{"compound": "GaBP2", "space_group": "P3m1", "system": "(11-20) slab, slab thickness = 3.5 Å", "method": "optB88-vdW", "ionisation energy [eV]": 5.5}
{"compound": "BN", "space_group": "Fmm2", "system": "sheet, 2 layers", "method": "revPBE", "ionisation energy [eV]": 5.6}
{"compound": "ordered Mg0.25Cd0.75S0.5Se0.5", "space_group": "Cm", "system": "(0 1 0) slab, slab thickness = 4.2 Å", "method": "HSE06@PBE", "ionisation energy [eV]": 6.6}
{"compound": "3R-MoSSe", "space_group": "R3m", "system": "two-dimensional structure, 3-layer slab", "method": "r2SCAN+rVV10", "remark": "doubtful", "ionisation energy [eV]": 6.0}
{"compound": "brookite titania", "system": "(0 1 0) slab, slab thickness = 13.8 Å", "method": "WC", "ionisation energy [eV]": 7.8, "expt.": "TiO2 (anatase, I41/amd): ionisation energy 7.3 eV (valence band maximum relative to vacuum)"}
{"compound": "ordered Ge0.5Si0.5O2", "space_group": "Cmmm", "system": "(0 1 0) slab, slab thickness = 12.4 Å", "method": "DFT-PBEsol", "ionisation energy [eV]": 7.8}
{"compound": "Ba2ZrSnP2Cl2", "system": "two-dimensional structure", "method": "DFT-PBEsol", "remark": "doubtful", "ionisation energy [eV]": 3.6}
{"compound": "TaWN2", "space_group": "P3m1", "system": "(11-20) slab, slab thickness = 6.1 Å", "method": "DFT (r2SCAN)", "ionisation energy [eV]": 3.8}
{"compound": "MnBiSbTe4", "system": "two-dimensional structure", "method": "DFT-PBEsol", "ionisation energy [eV]": 4.5}
{"compound": "zinc blende aluminium arsenide", "space_group": "F-43m", "system": "(1 1 0) slab, slab thickness = 14.1 Å", "method": "DFT-PBEsol", "ionisation energy [eV]": 5.3, "expt.": "AlAs (F-43m): ionisation energy 6 eV"}
{"compound": "TaPO5", "system": "(100)-oriented film, ca. 10 Å thick, in the ordered crystal's own setting, outermost O sites occupied by Se", "method": "DFT-PBE", "ionisation energy [eV]": 5.3}
{"compound": "KSnAs", "space_group": "P6_3mc", "system": "(10-10) slab, slab thickness = 3.6 Å", "method": "DFT (LDA)", "ionisation energy [eV]": 4.4}
{"compound": "ordered Si0.5Ge0.5", "space_group": "R-3m", "system": "(10-10) slab, H-capped slab of thickness 6.9 Å", "method": "DFT-PBE", "ionisation energy [eV]": 4.9}
{"compound": "SiO2", "system": "(010) film, about 9 Å thick, with Se for the outermost O", "method": "hybrid DFT (HSE06)", "ionisation energy [eV]": 6.3}
{"compound": "SiGe2N4", "space_group": "P2_1/m", "system": "(0 1 0) slab, slab thickness = 4.5 Å", "method": "PBE0@PBE", "ionisation energy [eV]": 7.2}
{"compound": "BiSbSe3", "space_group": "R3m", "system": "sheet, 1 layer", "method": "DFT (LDA)", "ionisation energy [eV]": 5.9}
{"compound": "AlBNP", "space_group": "P3m1", "system": "(11-20) surface, 6.3 Å film", "method": "HSE06@PBE", "ionisation energy [eV]": 5.8}
{"compound": "Lu2S3 (lutetium(III) sulfide)", "space_group": "R-3c", "system": "(0001) slab, slab thickness = 12.0 Å", "method": "HSE06@PBE", "ionisation energy [eV]": 7.9}
{"compound": "2H-carborundum", "space_group": "P6_3mc", "system": "(10-10) slab, H-capped slab of thickness 16.0 Å", "method": "DFT (r2SCAN)", "ionisation energy [eV]": 5.1}
{"compound": "P-gold monobromide", "system": "two-dimensional structure, 3-layer slab", "method": "HSE06@PBE", "ionisation energy [eV]": 5.8}
{"compound": "In4GaP3Sb2", "space_group": "R3m", "system": "(11-20) surface, 6.4 Å film", "method": "TPSS", "ionisation energy [eV]": 4.9}
{"compound": "Au2WS4", "space_group": "P-42m", "system": "sheet, 2 layers", "method": "DFT-PBE", "ionisation energy [eV]": 5.0}
{"compound": "β-PbO", "space_group": "Pbcm", "system": "sheet, 2 layers", "method": "PBE+D3(BJ)", "ionisation energy [eV]": 4.7}
{"compound": "CdHgZnTe3", "space_group": "Imm2", "system": "(1 0 0) slab, slab thickness = 9.0 Å", "method": "HSE06@PBE", "ionisation energy [eV]": 5.5}
{"compound": "ordered InAs0.5P0.5", "space_group": "P3m1", "system": "(11-20) slab, slab thickness = 4.2 Å", "method": "PBE0@PBE", "ionisation energy [eV]": 6.2}
{"compound": "Ga2AlBAs4", "space_group": "P3m1", "system": "(11-20) surface, 5.8 Å film", "method": "DFT-PBEsol", "ionisation energy [eV]": 5.1}
{"compound": "BVS4", "space_group": "I-4", "system": "(1 0 0) slab, slab thickness = 5.1 Å", "method": "DFT-PBE", "ionisation energy [eV]": 5.9}
{"compound": "diaspore-type HGaO2", "system": "(0 1 0) slab, slab thickness = 4.5 Å", "method": "DFT-PBEsol", "ionisation energy [eV]": 8.4}
{"compound": "4H-germanium", "system": "(0001) slab, H-capped slab of thickness 6.7 Å", "method": "DFT-PBE", "ionisation energy [eV]": 4.7}
{"compound": "ilmenite LN", "system": "(10-11) slab, slab thickness = 8.7 Å", "method": "vdW-DF2", "ionisation energy [eV]": 7.6}
{"compound": "Sb2Se3 (antimony(III) selenide)", "space_group": "Pnma", "system": "two-dimensional structure, 3-layer slab", "method": "PBEsol+D3(BJ)", "ionisation energy [eV]": 5.1, "expt.": "Sb2Se3 (orthorhombic, Pbnm setting, Pnma): ionisation energy 5.13 eV ((100) face, XPS valence band edge and secondary electron cut-off)"}
{"compound": "CsKPtCl3Br3", "space_group": "R3m", "system": "(11-20) slab, slab thickness = 11.2 Å", "method": "DFT-PBE", "ionisation energy [eV]": 6.6}